Calculated properties

TM predicts that Mn5Si (manganese silicide) (space group R32, No. 155) (remark: doubtful) has a volume of 10.8 Å^3/atom.
r2SCAN predicts that ordered CuAlSe0.5S0.5Te (space group C2, No. 5) (-1.5% uniaxial strain along [010]) (remark: doubtful) has an average high-frequency dielectric constant of 7.639 and a n_avg (long-wavelength limit, mean over directions) of 2.764.
HSE06 gives intermetallic Pt2RhAl (space group P4/mmm, No. 123) a C13 of 186.9 GPa, a C33 of 361.3 GPa, a C44 of 145.5 GPa, a Hill-averaged Poisson ratio of 0.293, a polycrystalline longitudinal sound velocity of 5.199 km s⁻¹ and a polycrystalline transverse sound velocity of 2.811 km s⁻¹.
LDA gives Sn3InO (tin indium oxide) (space group Pm-3m, No. 221) (+1% biaxial strain in the (001) plane) (remark: without LO-TO splitting) a maximum zone-center phonon frequency (no LO-TO splitting) of 92 cm-1.
HSE06 predicts that ordered Sn0.25Ge0.125Si0.625 (space group P3m1, No. 156) (+1.6% biaxial strain in the (0001) plane, other dimensions held) (remark: without LO-TO splitting) has a maximum zone-center phonon frequency (no LO-TO splitting) of 461 cm-1.
r2SCAN gives Heusler SnPd2Lu a lowest zone-centre optic mode frequency (negative when imaginary) of 73.52 cm-1, a total EPC strength λ of 0.842 and an electronic MFP λ_e (T = 300 K) of 4.216 nm. In experiments on it, the electron–phonon coupling constant is 0.58 (polycrystal, by McMillan's formula, inverted McMillan formula from Tc and the Debye temperature).
r2SCAN predicts that sphalerite-type CdSe (-1.5% uniaxial strain along [110]) (remark: without LO-TO splitting) has a maximum zone-center phonon frequency (no LO-TO splitting) of 166 cm-1. Experiment gives unstrained CdSe (zincblende, F-43m) a zone-centre TO phonon of 169 cm⁻¹ (300 K).
r2SCAN predicts that chalcopyrite NaPN2 has a lowest zone-centre optic mode frequency (negative when imaginary) of 149.7 cm-1, an average high-frequency dielectric constant of 3.782, a n_avg (long-wavelength limit, mean over directions) of 1.945 and an optical birefringence (extraordinary minus ordinary) of -0.015.
r2SCAN predicts that Al2MgSeS2Te (space group P1, No. 1) has a volume of 25.6 Å^3/atom.
HSE06+D3(BJ) gives ZrMo2O8 (zirconium molybdenum oxide) (space group C2/m, No. 12) (+3.38% shear strain between [100] and [010]) a lowest zone-centre optic mode frequency (negative when imaginary) of 55.93 cm-1.
PBEsol gives HgBe4S5 (mercury beryllium sulfide) (space group I-4m2, No. 119) an electron effective mass m* of 0.42 mₑ.
r2SCAN predicts that CsAgTe (cesium silver telluride) (space group P-6m2, No. 187) has an electron effective mass m* of 0.11 mₑ.